Computed values

1. Be3P2 in #194: r²SCAN+D4 volume 14 Å³ per atom
2. Zn3WN4 in #121, (100) in-plane biaxial strain of -2%: LDA volume 12 Å³ per atom
3. wolframite-type InVO4, (001) in-plane biaxial strain of -3%: r²SCAN volume 11 Å³ per atom [measured: unstrained InVO4 (Cmcm): volume = 13.53 Å³/atom (diffraction)]
4. BaBe2PAs in #107: TM volume 18 Å³ per atom
5. Cu3HgAl8 in #221: r²SCAN volume 17 Å³ per atom
6. hexagonal CoS: HSE06 volume 12 Å³ per atom [measured: volume = 12.66 Å³/atom (diffraction)]
7. tetragonal YNbO4 in #88: optPBE-vdW volume 13 Å³ per atom [measured: YNbO4 (C2/c): volume = 12.36 Å³/atom (diffraction)]
8. Ga3Al4P6Bi in R3m: r²SCAN volume 22 Å³ per atom
9. Ba4CaTe5 in #139, (110) in-plane biaxial strain of +0.8%: HSE06 volume 42 Å³ per atom
10. TiMoSe4 in #187: rVV10 volume 22 Å³ per atom
11. WAs2 in C2/m, -1.2% biaxial strain in the (010) plane: PBEsol volume 16 Å³ per atom
12. Ta3VSn4 in Amm2: PBEsol volume 21 Å³ per atom